Computed values

When orthorhombic Li2FeSiO4 (Amm2) is calculated with MS2, the net magnetization is 0.00 μB/atom.
When orthorhombic ordered Sc0.5Al0.5N (Pmn2_1) (50% unlike-species pairs, Pm ordering) is calculated with AM05 (remark: doubtful: it includes the strain energy of another functional's geometry), the total-energy difference E − E(ordered P3m1) is -49.77 meV atom⁻¹.
We ran PBE+U on trigonal Cs2CuFeF6 (P-3m1) and found that its formation energy from the elements is -2.54 eV per atom.
We ran DFT (PBE) on orthorhombic Re5Ni (Cmmm) (external pressure of 7.5 GPa) and found that its DOS within ~0.2 eV of EF is 0.757 states/eV per atom.
When trigonal Ge3P4 (P31c) is calculated with DFT (PBEsol) (remark: without LO-TO splitting), the ω_max(Γ) is 389 cm-1.
When tetragonal Pb2TiSnO6 (P4mm) (under biaxial strain of +1% in the (001) plane) is calculated with MACE-MPA-0 (machine-learned potential), the mean atomic volume is 13.6 Å^3/atom.
In the lab, unstrained Cs2LiYCl6 (Fm-3m) shows a band gap of 7.5 eV (estimate from optical spectroscopy). When elpasolite Cs2LiYCl6 (Fm-3m) (under biaxial strain of +0.5% in the (110) plane) is calculated with HSE06@PBE, the computed band gap is 6.55 eV.
When orthorhombic YMn2Al2 (Imma) is calculated with DFT (PBE), the net magnetization is 0.00 μB/atom.
We ran HSE06@PBE on monoclinic SnSi2O6 (C2) and found that its computed direct gap Eg,dir is 5.296 eV.
When unstrained AgAl (R-3m) is measured, the volume is 17.18 Å³/atom (diffraction). When monoclinic AgAl (Pm) (under biaxial strain of +3% in the (001) plane) is calculated with r2SCAN meta-GGA, the mean atomic volume is 16.9 Å^3/atom.
When a nanosheet of GeSe (biaxial strain ε∥ = -1%) is calculated with DFT (PBE), the IP is 4.38 eV.
We ran DFT (PBEsol) on tetragonal AlSi2NbO8 (I-4m2) and found that its ρ_calc is 4.330 g/cm^3, its mean NN distance is 1.685 angstrom, its cell parameter a is 6.249 angstrom, its c-axis lattice parameter is 5.973 angstrom and its average distance from the Al site to its 8 nearest neighbors is 2.104 angstrom.
When monoclinic ordered AlP0.25As0.75 (Pm) is calculated with DFT (PBEsol), the longitudinal sound velocity vl (polycrystalline) is 6.152 km/s, the vt (polycrystal) is 3.410 km/s and the θD^el is 402.0 K.
We ran DFT (PBEsol) on Pt3ISn2N (R3m) (remark: doubtful) and found that its DOS within ~0.2 eV of EF is 0.241 states/eV per atom.
When alpha-Ga4GeO8 (C2/m) (external pressure of 12 GPa) is calculated with BLYP (remark: doubtful), the hole effective mass mh* harmonically averaged over directions is 3.321 m_0.
In experiments on In0.5Al0.5N (alloy, wurtzite, P63mc), the optical gap is 2.56 eV (film, sputtered on sapphire, degenerate n-type 10^20-10^21 cm-3, Burstein-Moss shifted). We ran r2SCAN meta-GGA on monoclinic ordered In0.5Al0.5N (Cm) (under biaxial strain of -1.2% in the (100) plane) and found that its computed band gap is 1.73 eV.